Simulation summary

Q: What does optB86b-vdW give for body-centered cubic elemental lithium?
A: The bulk elastic modulus is 14 GPa.
Measurements on it find a bulk modulus of 12 GPa (bcc).

Q: What does DFT-r2SCAN give for MgNbIr2 (P4/mmm)?
A: The EFG Vzz (Ir) is 12.1 ×10²¹ V/m², the ηQ(Ir) is 0.00, the Ir NQCC (absolute value) is 239 MHz and the highest nuclear quadrupole resonance frequency of iridium is 120 MHz.

Q: What does GW (G₀W₀@HSE06) give for AgCuIn₂Se₄ (I-4)?
A: The calculated Eg (direct) is 1.11 eV, the calculated band gap with SOC is 1.08 eV and the calculated smallest same-k valence-to-conduction gap with SOC is 1.08 eV.
In experiments on AgCuIn2Se4 (alloy, I-42d), the band gap is 1.14 eV (film, optical absorption) and the band gap is 1.09 eV (film, 300 K, optical transmission).

Task: estimate the r2SCAN+rVV10 result for NaIrCl4 (C2/m).
Answer: Ir NQCC (absolute value) 438 MHz and highest nuclear quadrupole resonance frequency of iridium 221 MHz

Q: What does r2SCAN+U give for Cs₂HgPuBr₆ (Pmmn)?
A: The Hg NQCC (absolute value) is 28.7 MHz and the highest nuclear quadrupole resonance frequency of mercury is 15.2 MHz.

Task: estimate the r2SCAN+rVV10 result for NbP₂S₆ (P1).
Answer: Nb a-axis RMS displacement at 298 K 0.095 angstrom, square root of the b-axis mean-square displacement of Nb at 298 K 0.088 angstrom, square root of the c-axis mean-square displacement (MSD) of Nb at 298 K 0.111 angstrom, P a-axis RMS displacement at 298 K 0.091 angstrom, square root of the b-axis mean-square displacement of P at 298 K 0.093 angstrom and square root of the c-axis mean-square displacement (MSD) of P at 298 K 0.099 angstrom

Q: What does HSE06 with spin–orbit coupling give for valence-band holes in Sr₂ZnS₃ (Pnma)?
A: The Seebeck coefficient (1e+21 cm⁻³ doping, 300 K) is 48 μV/K.

Q: What does DFT-r2SCAN give for Ag₂IrF₆ (C2/m)?
A: The Ir spin moment magnitude (with SOC) is 0.08 μB and the net spin magnetic moment including spin–orbit interaction is 0.18 μB per formula unit.